Simulation summary

At the DFT (PBEsol) level, Ni8Sn3 in C2/m shows an atomic volume of 13 A^3/atom.
At the MACE-MPA-0 (machine-learned potential) level, Sn2NbPbO6 in P4mm (remark: without LO-TO splitting) shows a maximum zone-center phonon frequency (no LO-TO splitting) of 834 cm⁻¹.
According to SevenNet-l3i5 (machine-learned potential), Pd<sub>3</sub>Cu<sub>3</sub>Au<sub>2</sub> in Cmmm, no. 65 (+1% isotropic strain within the (001) plane) has an atomic volume of 15 A^3/atom.
At the rVV10 level, C20H16Br2 in P-1 shows an atomic volume of 10 A^3/atom. As measured, it has a volume of 10.60 Å³/atom (133 K, diffraction).
According to MACE-MPA-0 (machine-learned potential), UAsSe in P4/nmm, no. 129 has an atomic volume of 22 A^3/atom. Measurements on it find a volume of 22.11 Å³/atom (diffraction).
According to HSE06 hybrid DFT, La<sub>4</sub>Ge<sub>2</sub>SSe in Cmmm, no. 65 has an atomic volume of 29 A^3/atom.
At the rigid-ion Morse (force field) level, Sr<sub>3</sub>ZnO<sub>4</sub> in Pm-3m, no. 221 shows a B<sub>0</sub> of 82 GPa.
At the LDA+U level, KBiSn<sub>2</sub>O<sub>6</sub> in R3, no. 146 (in the KBiTi<sub>2</sub>O<sub>6</sub> lattice) shows a calculated min. direct gap of 3.394 eV.
At the HSE06+D3 level, C2H5NO2 in P1 (at 4 GPa) shows a density ρ of 1.836 g/cm3, a mean distance to the closest neighbouring atom of 1.116 Å and a shortest H nearest-neighbor distance of 1.025 Å.
According to r2SCAN+D3(BJ), Bi<sub>3</sub>SbSeTe<sub>5</sub> in R3m, no. 160 (under an applied pressure of 2 GPa) has an atomic volume of 32 A^3/atom.
At the r2SCAN meta-GGA level, Ti<sub>5</sub>CrN<sub>6</sub> in C2/m, no. 12 (remark: not the ground state) shows a near-Fermi-level density of states (DOS, window half-width ≈ 0.4 eV) of 0.386 states/eV per atom, a spin polarization near E<sub>F</sub> of 3.24 % and a maximum atom-resolved spin moment of 2.454 μB.
At the r2SCAN+rVV10 level, MgCN2 in R-3m (-1% uniaxial strain along [0001]) shows a calculated min. direct gap of 5.117 eV.
At the DFT (PBEsol) level, In3TiSn2O6 in C2/c shows a near-Fermi-level density of states (DOS, window half-width ≈ 0.4 eV) of 0.234 states/eV per atom, a maximum zone-centre phonon frequency ω<sub>max</sub> of the modelled cell of 583.1 cm⁻¹ and an E − E(C2/m order, 67% unlike pairs) of -20.88 meV atom⁻¹.
At the r2SCAN meta-GGA level, Fe<sub>2</sub>Ni<sub>12</sub>InGa in I4/mmm, no. 139 shows a magnetization M of 0.8 Bohr magnetons per atom.
According to HSE06+D3(BJ), TiSn<sub>2</sub>S<sub>2</sub>Te<sub>2</sub>Se<sub>2</sub> in C2/m, no. 12 ((100) plane strained biaxially by -3%, remaining dimensions unchanged) has a near-Fermi-level density of states (DOS, window half-width ≈ 0.2 eV) of 0.166 states/eV per atom.
At the MACE-MPA-0 (machine-learned potential) level, LaCrRh<sub>6</sub> in P4/mmm, no. 123 shows an atomic volume of 16 A^3/atom.